Computed values

crystal	symmetry	case	functional	result	expt.
GeSi4C5	I-4	-	PET-OMAD-S+D3(BJ) (machine-learned potential)	wavenumber of the lowest-lying optical phonon at the Brillouin zone centre (negative if imaginary) 274.9 cm^-1; κ$_l$,avg (300 K) 165.9 W m-1 K-1; phonon thermal conductivity κ$_{ph}$ in the plane normal to c at 300 K 168.8 W m-1 K-1; c-axis κ$_{lat}$ at 300 K 160.1 W m-1 K-1; isotropic average of the lattice thermal conductivity tensor at 300 K in the absence of isotopic disorder 212.7 W m-1 K-1	-
C2Si3	Cm	-	r²SCAN	wavenumber of the lowest-lying optical phonon at the Brillouin zone centre (negative if imaginary) 113.6 cm^-1	-
IrCr$_2$	Cmcm	applied [100]–[010] shear of +2.25%	r²SCAN	wavenumber of the lowest-lying optical phonon at the Brillouin zone centre (negative if imaginary) 100.2 cm^-1	-
ZrIn$_2$F$_6$	C2/m	-	PBEsol	wavenumber of the lowest-lying optical phonon at the Brillouin zone centre (negative if imaginary) 34.02 cm^-1; mean electronic dielectric constant ε$_∞$ 3.340; directionally averaged long-wavelength refractive index 1.828	-
ordered Ga$_{0.4}$Al$_{0.6}$As	Cm	-	r²SCAN	wavenumber of the lowest-lying optical phonon at the Brillouin zone centre (negative if imaginary) 76.20 cm^-1	-
GdKTe$_2$	R-3m	-	HSE06	wavenumber of the lowest-lying optical phonon at the Brillouin zone centre (negative if imaginary) 84.67 cm^-1	-
MoP	P-6m2	applied [11-20]–[1-100] shear of +1.5%	r²SCAN	wavenumber of the lowest-lying optical phonon at the Brillouin zone centre (negative if imaginary) 397.2 cm^-1; electron-phonon mass enhancement parameter λ 0.282; mean free path of electrons at 300 K 10.58 nm	-
AlTl$_4$Ir$_4$B	C2/m	-	PBEsol	wavenumber of the lowest-lying optical phonon at the Brillouin zone centre (negative if imaginary) 48.87 cm^-1	-
ordered In$_{0.5}$Al$_{0.5}$P$_{0.5}$As$_{0.5}$	Pmm2	uniaxial [001] strain of +0.75%	PET-MAD-S 1.6 (machine-learned potential)	wavenumber of the lowest-lying optical phonon at the Brillouin zone centre (negative if imaginary) 50.83 cm^-1	-
Al$_2$Rh$_3$Fe	P4/mmm	uniaxial [100] strain of +3%	PBEsol	wavenumber of the lowest-lying optical phonon at the Brillouin zone centre (negative if imaginary) 115.5 cm^-1	-
Au$_7$Ni	Fm-3m	-	PBEsol	wavenumber of the lowest-lying optical phonon at the Brillouin zone centre (negative if imaginary) 40.10 cm^-1; electron-phonon mass enhancement parameter λ 0.165; mean free path of electrons at 300 K 24.84 nm	-
MgSe$_2$	Pnnm	-	PET-OMAD-S (machine-learned potential)	wavenumber of the lowest-lying optical phonon at the Brillouin zone centre (negative if imaginary) 33.62 cm^-1; κ$_l$,avg (300 K) 3.919 W m-1 K-1; isotropic average of the lattice thermal conductivity tensor at 300 K in the absence of isotopic disorder 4.020 W m-1 K-1	-
WTa$_5$	P-3m1	-	r²SCAN	wavenumber of the lowest-lying optical phonon at the Brillouin zone centre (negative if imaginary) 102.9 cm^-1	-
Pt$_2$TiS$_3$Se$_3$	Cm	-2.25% (001) biaxial strain, out-of-plane dimension fixed	r2SCAN+D3(BJ)	wavenumber of the lowest-lying optical phonon at the Brillouin zone centre (negative if imaginary) 29.35 cm^-1	-
ordered Cd$_{0.5}$Zn$_{0.5}$Se$_{0.75}$Te$_{0.25}$	Pm	applied [001]–[010] shear of +2.25%	HSE06	wavenumber of the lowest-lying optical phonon at the Brillouin zone centre (negative if imaginary) 37.83 cm^-1	-
CdN$_6$	C2	uniaxial [100] strain of +2.4%	PBEsol	wavenumber of the lowest-lying optical phonon at the Brillouin zone centre (negative if imaginary) 49.05 cm^-1; mean electronic dielectric constant ε$_∞$ 3.461; directionally averaged long-wavelength refractive index 1.860	-
CuCd$_5$	P-3m1	-	PET-MAD-S 1.6 (machine-learned potential)	wavenumber of the lowest-lying optical phonon at the Brillouin zone centre (negative if imaginary) 23.56 cm^-1	-
ordered Mg$_{0.2}$Cd$_{0.2}$Hg$_{0.6}$S	R3m	-	r²SCAN	wavenumber of the lowest-lying optical phonon at the Brillouin zone centre (negative if imaginary) 19.45 cm^-1	-
beta-V$_2$O$_5$	P2$_1$/m	-	r2SCAN+D3(BJ)	wavenumber of the lowest-lying optical phonon at the Brillouin zone centre (negative if imaginary) 97.50 cm^-1	-
Sn$_2$Co	I4/mcm	uniaxial [110] strain of -1.5%	CHGNet 0.3.0 (machine-learned potential)	wavenumber of the lowest-lying optical phonon at the Brillouin zone centre (negative if imaginary) 29.20 cm^-1	-
GaMg$_3$N$_3$	P4/mmm	-	HISS	wavenumber of the lowest-lying optical phonon at the Brillouin zone centre (negative if imaginary) 137.9 cm^-1	-
2H-WSe$_2$	-	applied [11-20]–[0001] shear of +3%	rVV10	wavenumber of the lowest-lying optical phonon at the Brillouin zone centre (negative if imaginary) 19.19 cm^-1; κ$_l$,avg (300 K) 29.79 W m-1 K-1; phonon thermal conductivity κ$_{ph}$ in the plane normal to c at 300 K 43.64 W m-1 K-1; c-axis κ$_{lat}$ at 300 K 2.075 W m-1 K-1; isotropic average of the lattice thermal conductivity tensor at 300 K in the absence of isotopic disorder 31.84 W m-1 K-1	unstrained WSe2 (P63/mmc): thermal conductivity = 40 W/(m K) (in the basal plane, 295 K, time-domain thermoreflectance), thermal conductivity = 2.2 W/(m K) (along c, 295 K, time-domain thermoreflectance)
ordered TiSSe$_{0.5}$Te$_{0.5}$	P3m1	-	r2SCAN+D3(BJ)	wavenumber of the lowest-lying optical phonon at the Brillouin zone centre (negative if imaginary) 32.93 cm^-1	-
Zn$_2$TiSi	P4/mmm	-	SOGGA	wavenumber of the lowest-lying optical phonon at the Brillouin zone centre (negative if imaginary) 161.4 cm^-1	-